Task: estimate the MACE-MPA-0 (machine-learned potential) result for rock-salt TaC (space group Fm-3m).
Answer: volume per atom 11.2 Å³ per atom
Experimentally, it has a volume of 11.04 Å³/atom (diffraction).

Q: What does vdW-DF-cx give for tetragonal Ir₂Sc₃Mg (space group P4/mmm, tetragonal)?
A: The volume per atom is 19.0 Å³ per atom.